First-principles data

HSE06 gives SrCa2O3 in P-3m1, trigonal (at 12 gigapascals) a calculated minimum vertical band gap of 5.170 eV.
HSE06+D3 gives Mo2WSe6 in Cm, monoclinic a calculated minimum vertical band gap of 1.716 eV.
PBEsol predicts that BeTe in F-43m (-2.25% uniaxial strain along [110], other dimensions held) has a calculated minimum vertical band gap of 3.342 eV. In experiments on unstrained BeTe (F-43m), the smallest direct gap is 4.2 eV.
WC predicts that ordered Sc0.5Ga0.25Al0.25N in P4/mmm, tetragonal (at 5 gigapascals) has a calculated minimum vertical band gap of 0.695 eV.
GLLB-SC gives Cs2BaCd2Se4 in C2/m, monoclinic (under uniaxial strain of +3.6% in the [100] direction, other dimensions fixed) a calculated minimum vertical band gap of 3.176 eV.
WC predicts that BeZnTe2 in P3m1, trigonal (-2.25% equibiaxial strain in (0001)) has a calculated minimum vertical band gap of 1.760 eV.
HSE06@PBE predicts that MgCd2SeTe2 in P3m1, trigonal has a calculated minimum vertical band gap of 1.631 eV.
vdW-DF2 predicts that 3R-WSe2 in R3m, rhombohedral (+1% biaxial strain parallel to (0001), zero out-of-plane strain) has a calculated minimum vertical band gap of 1.191 eV. When unstrained WSe2 (P63/mmc) is measured, the smallest direct gap is 1.62 eV (300 K, piezoreflectance).